Computed values

With PET-OMat-S (machine-learned potential), we obtain for Ta₂W₄Nb intermetallic [R3̄m, no. 166] an average volume per atom of 17 Å^3/atom. With PBEsol, we obtain for aluminum phosphide [I4mm, no. 107] an average volume per atom of 17 Å^3/atom. Calculations on In3GaAl2N6 [P3m1] with rev-vdW-DF2 yield an average volume per atom of 14 Å^3/atom. With SCAN+rVV10, we obtain for inverse Heusler Fe₂CoSi [F4̄3m, no. 216] (-0.75% biaxial strain in the (001) plane) an average volume per atom of 11 Å^3/atom. Calculations on radium barium selenide (RaBaSe₂) [R3̄m, no. 166] with SOGGA yield an average volume per atom of 36 Å^3/atom. With PET-OMat-S (machine-learned potential), we obtain for Al5 N2 P2 Sb1 [R3m, no. 160] (+1.5% uniaxial strain along [11-20]) an average volume per atom of 18 Å^3/atom. With HISS+SOC, we obtain for alpha-GeTe [R3m] an average volume per atom of 28 Å^3/atom. Experimentally, GeTe (Fm-3m) has a volume of 27.27 Å³/atom (diffraction). With r2SCAN, we obtain for ScTiV2P2 [I4mm] an average volume per atom of 14 Å^3/atom. Calculations on Cu₂NiSn intermetallic [P4/mmm, no. 123] with MACE-MPA-0 (machine-learned potential) yield an average volume per atom of 14 Å^3/atom. In experiments on Cu2NiSn (Fm-3m), the volume is 13.26 Å³/atom (diffraction). Calculations on La₂NiAg intermetallic [R3m, no. 160] with HSE06 yield an average volume per atom of 28 Å^3/atom. With r2SCAN, we obtain for ordered In₀.₄Al₀.₆As₀.₆P₀.₄ [Imm2, no. 44] an average volume per atom of 24 Å^3/atom. Calculations on W3NbC2Si2 [P3m1] with MS0 yield an average volume per atom of 13 Å^3/atom. Calculations on hafnium ditelluride [R3̄m, no. 166] with rVV10 yield an average volume per atom of 32 Å^3/atom. Calculations on Al2 B1 P3 [I4̄m2, no. 119] with PBEsol+D3(BJ) yield an average volume per atom of 17 Å^3/atom. Calculations on Ti₂Pt intermetallic [I4/mmm, no. 139] with GAM yield an average volume per atom of 16 Å^3/atom. Calculations on ZnLaPt₂Al₂ intermetallic [P3̄m1, no. 164] with r2SCAN yield an average volume per atom of 19 Å^3/atom.